First-principles data

vdW-DF-cx gives BeTe in F-43m an elastic constant C33 of 96.5 GPa, an elastic constant C44 of 48.9 GPa and an elastic constant C66 of 48.9 GPa. r2SCAN+rVV10 predicts that B2 ScRh in #221 has a cohesive energy (Ec) of 6.08 eV atom⁻¹. PBEsol gives monoclinic Ca4PrO(BO3)3 (praseodymium calcium oxyborate) in #8 a heat of formation of -3.02 eV atom⁻¹. PBEsol gives monoclinic Li3NiCoMnO6 in #5 a spin moment per Ni atom of 1.45 μB and a spin moment per Mn atom of 2.37 μB. mTASK predicts that CdI2-type manganese diiodide (structure optimized with r2SCAN+rVV10+U) has a theoretical min. direct gap of 4.02 eV. In the lab, MnI2 (P-3m1) shows a band gap of 4.4 eV (film, 1 layer, scanning tunnelling microscopy and spectroscopy). revTPSS predicts that Cs5P5Se12 in P-4 has a volume per atom of 35.0 Å^3/atom. As measured, Cs5P5Se12 (P-4) has a volume of 33.46 Å³/atom (292 K, diffraction). r2SCAN0 gives rhombohedral CoTiO3 (cobalt metatitanate) in #148 (remark: without LO-TO splitting) a highest optical phonon frequency at Γ of 735 cm^-1. As measured, it has a highest zone-centre phonon of 693 cm⁻¹ (ilmenite, single crystal, 300 K, polarized Raman scattering). vdW-DF-cx gives tetragonal BiCuOSe (bismuth copper oxyselenide) in #129 a volume per atom of 17.0 Å^3/atom. r2SCAN+U predicts that hausmannite (trimanganese tetroxide) has a heat of formation of -2.06 eV atom⁻¹. In experiments on it, the formation enthalpy is -1386.6 kJ/mol (298 K). HSE06 gives tetragonal Sr2CuO2Br2 in #139 (remark: of the electrons alone, at long wavelengths) a refr. index of 1.90 and a birefringence of 0.180. HSE06 predicts that chalcopyrite silver gallium diselenide has a theoretical VBM–CBM gap of 1.40 eV. In the lab, it shows a band gap of 1.83 eV. PBEsol gives rock-salt silver(I) bromide in #225 a lattice constant a of 5.675 angstrom. When it is measured, a = 5.76 Å. PBEsol+U predicts that rock-salt samarium monotelluride (4f in valence) has a lattice constant a of 6.508 angstrom. In the lab, it shows a = 6.594 Å (cubic). PBE+D3 predicts that tetrahedrite Cu12Sb4S13 has a volume per atom of 18.3 Å^3/atom. When it is measured, the volume is 19.00 Å³/atom (295 K, diffraction). optB86b-vdW predicts that C15 TaV2 has a rigidity modulus μ of the isotropic aggregate of 35.1 GPa, an aggregate Young's modulus of 99.6 GPa, an orientation-averaged Poisson's ratio of 0.419, an elastic constant C11 of 264 GPa, an elastic constant C12 of 176 GPa and an elastic constant C13 of 176 GPa. Measurements on TaV2 (Fd-3m) find a shear modulus of 47.8 GPa (10 K, resonant ultrasound spectroscopy) and a Poisson's ratio of 0.375 (300 K, resonant ultrasound spectroscopy). Measurements on TaV2 (alloy, Im-3m) find a Young's modulus of 143.8 GPa (295 K, resonant ultrasound spectroscopy). r2SCAN0 gives xenotime thulium orthophosphate a rigidity modulus μ of the isotropic aggregate of 79.0 GPa, an aggregate Young's modulus of 205 GPa, an orientation-averaged Poisson's ratio of 0.300, an elastic constant C11 of 323 GPa, an elastic constant C12 of 35.3 GPa and an elastic constant C13 of 111 GPa. When TmPO4 (I41/amd) is measured, the Young's modulus is 162 GPa (polycrystal, 98% dense) and the Poisson's ratio is 0.303 (polycrystal, 98% dense). BLYP gives rock-salt RbF in Fm-3m a static dielectric constant κ of 7.5. As measured, it has a static permittivity of 6.5 (NaCl structure, 300 K). DD-RSH-CAM with spin-orbit coupling predicts that K3NaSn3Se8 in P4/nbm (on the r2SCAN+rVV10 structure) has a theoretical min. direct gap of 2.94 eV. r2SCANh predicts that cubic Tl3VS4 (thallium vanadium sulfide) in #217 has a theoretical min. direct gap of 2.81 eV. In experiments on Tl3VS4 (I-43m), the band gap is 1.76 eV (cubic, photoconductivity). r2SCAN+D4 predicts that orthorhombic BaZnF4 (barium zinc fluoride) in #36 has a volume per atom of 14.7 Å^3/atom. In experiments on BaZnF4 (Cmc21), the volume is 14.79 Å³/atom (50 K, diffraction). HSE06 predicts that monoclinic digallium triselenide (using the r²SCAN-relaxed structure) has a theoretical min. direct gap of 2.11 eV. When it is measured, the band gap is 1.98 eV (β, 300 K, electrical). BLYP predicts that cubic La-V-Al compound LaV2Al20 in #227 has a longitudinal sound speed of 6.51 km s⁻¹, a speed of sound (shear) of 3.83 km s⁻¹ and a Debye temp. of 486 K. In the lab, it shows a Debye temperature of 430 K (CeCr2Al20-type cubic, powder, calorimetric, heat capacity). revPBE predicts that Co3Sn2S2 in R-3m has a spin moment per Co atom of 0.37 μB. In experiments on Co3Sn2S2 (R-3m), the ordered moment is 0.269 μB (rhombohedral shandite-type kagome, for Co, 2 K, neutron powder diffraction). r2SCAN+rVV10 predicts that cryolite-type potassium hexafluoroyttrate in #14 has a heat of formation of -3.61 eV atom⁻¹.